Within DFT-r2SCAN, a neutral Mg-on-In antisite (next to 10 In and 2 Mg) in MgIn5 [P-62m] (36-atom cell, In-rich) (remark: doubtful: it includes the strain energy of another functional's geometry) is found to have a defect formation energy of -0.13 eV.
The W_Mo defect (site 1 of 2) in TaNbMo2P4 [Amm2, No. 38] (1/6 substitution) was studied in DFT-PBE (remark: doubtful: it relaxed to a cell whose proportions differ from the given one's by over 8%), where its substitution energy equals 0.40 eV.
The (11-20) surface of Cd2STe [P3m1] (8.7 Å film) was studied in DFT-PBEsol, where its calculated band gap equals 1.55 eV.
Within DFT (LDA), TiO2(B) [C2/m, No. 12] is found to have a volume of 11.5 Å³/atom. In experiments on TiO2 (P42/mnm), the volume is 10.41 Å³/atom (diffraction).